## AlCuRh2 (space group Fm-3m, No. 225)
PET-OMat-S (machine-learned potential) results
remark: without LO-TO splitting
top zone-centre optical mode: 291 1/cm

## CaAl2Si2-type As2BaCd2, at 1 GPa
GGA-PBEsol results
remark: without LO-TO splitting
top zone-centre optical mode: 171 1/cm

## Ti2Nb2N3 (space group I4/mmm)
GGA-PBEsol results
ΔH_f: -1.50 eV atom⁻¹

## AgTlTe2 (space group C2/m)
r²SCAN results
volume: 28.4 Å³/atom
expt.: AgTlTe2 (I-4m2): volume 29.23 Å³/atom (diffraction)

## C15 NbCo2 (space group Fd-3m), +3% uniaxial strain along [111]
SevenNet-0 (machine-learned potential) results
volume: 12.9 Å³/atom
expt.: unstrained NbCo2 (Fd-3m): volume 12.95 Å³/atom (diffraction)

## AlHgISe (space group P3m1, No. 156), on the lattice of HgAlTeI
DD-RSH-CAM results
calculated energy band gap: 2.17 eV

## ordered In0.25Al0.75As (space group P-43m, No. 215), -0.8% uniaxial strain along [001]
r²SCAN results
remark: without LO-TO splitting
top zone-centre optical mode: 371 1/cm

## ordered Sr0.5Ca0.5Cu (space group Amm2, No. 38)
BEEF-vdW results
DOS near E_F (about ±0.2 eV): 0.583 states/eV per atom
mean carrier speed at the Fermi energy: 5.016 10⁵ m/s

## ordered In0.8Ga0.2P (space group I-4, No. 82), -3% uniaxial strain along [100]
r²SCAN results
remark: without LO-TO splitting
top zone-centre optical mode: 359 1/cm

## Bi3O4Se2Y (space group Amm2, No. 38), -0.5% biaxial strain in the (001) plane
GGA-PBEsol results
static dielectric constant κ: 64.4

## Ga2HfZn (space group P4/mmm, No. 123)
GGA-PBEsol results
ΔH_f: -0.43 eV atom⁻¹

## Ir6NbW (space group P-6m2, No. 187)
PET-OMat-S (machine-learned potential) results
min. optical phonon freq. at Γ (imag. as negative): 91.68 1/cm

## LaInTe2 (space group R3m)
PET-MAD-S 1.6 (machine-learned potential) results
G_H: 12.51 GPa
Young's modulus (Voigt–Reuss–Hill average): 32.13 GPa
single-crystal elastic constant C11: 42.96 GPa
single-crystal elastic constant C12: 15.11 GPa
single-crystal elastic constant C13: 16.80 GPa
single-crystal elastic constant C33: 40.54 GPa

## Ba3BeN2O (space group P4/mmm)
LDA (VWN) results
calculated min. direct gap: 0.548 eV

## BeS2Zn (space group P3m1, No. 156), -2% uniaxial strain along [1-100]
WC results
strain-induced change in total energy: 2.604 meV/atom
stress along the uniaxial loading direction (positive for tension): -2.322 GPa

## AlB4N5 (space group Imm2, No. 44)
PET-OMat-S+D3(BJ) (machine-learned potential) results
remark: without LO-TO splitting
top zone-centre optical mode: 1137 1/cm

## HgLaSi (space group I41md, No. 109)
PET-OMAD-S (machine-learned potential) results
remark: without LO-TO splitting
top zone-centre optical mode: 320 1/cm

## Ca2Pd3Si (space group R-3m, No. 166)
r²SCAN results
volume: 18.2 Å³/atom

## Cs2MoCl5 (space group P4/mmm)
GGA-PBEsol results
remark: not the ground state
single-crystal elastic constant C44: 7.34 GPa
Voigt-Reuss-Hill Poisson ratio ν_VRH: 0.242
longitudinal sound velocity v_l (polycrystalline): 2.712 km/s
transverse acoustic velocity v_T in polycrystalline form: 1.582 km/s
Debye temperature from elastic wave velocities: 162.6 K

## Ba4SrO5 (space group I4/m)
rigid-ion Morse (force field) results
remark: without LO-TO splitting
top zone-centre optical mode: 384 1/cm

## Au2CdS3SeSn (space group Cm, No. 8)
PET-MAD-S 1.6 (machine-learned potential) results
min. optical phonon freq. at Γ (imag. as negative): 31.21 1/cm

## Be4O3S (space group P-43m, No. 215)
r²SCAN results
remark: doubtful
m_h* (harmonic average over directions): 0.692 mₑ

## WNi3 (space group Pm-3n)
GGA-PBEsol results
Voigt-Reuss-Hill Poisson ratio ν_VRH: 0.401
longitudinal sound velocity v_l (polycrystalline): 5.212 km/s
transverse acoustic velocity v_T in polycrystalline form: 2.119 km/s
Debye temperature from elastic wave velocities: 314.7 K

## HfTi3 (space group P4/mmm)
LDA (VWN) results
DOS near E_F (about ±0.2 eV): 1.729 states/eV per atom
mean carrier speed at the Fermi energy: 3.294 10⁵ m/s